{"compound": "Y4Bi3As", "space_group": "Pm-3m", "method": "PBEsol", "shear modulus (Hill average) [GPa]": 38.01, "Young's modulus (Hill average) [GPa]": 95.23, "highest zone-centre vibration of the computed cell [cm⁻¹]": 172.0, "energy of mixing from YAs and YBi in the Fm-3m structure [meV/atom]": 64.18, "Poisson's ratio (Hill average)": 0.253, "longitudinal speed of sound in a polycrystal [km/s]": 3.879}
{"compound": "cubic CaAuBi", "method": "LDA", "density of states within about 0.2 eV of the Fermi level [states/eV per atom]": 0.116}
{"compound": "C15 HfZn2", "space_group": "Fd-3m", "method": "PBEsol", "volume [Å³ per atom]": 15.8, "observed": "volume 16.34 Å³/atom (diffraction)"}
{"compound": "3R-calcium digermanide", "method": "PET-OMAD-S (machine-learned potential)", "volume [Å³ per atom]": 23.4}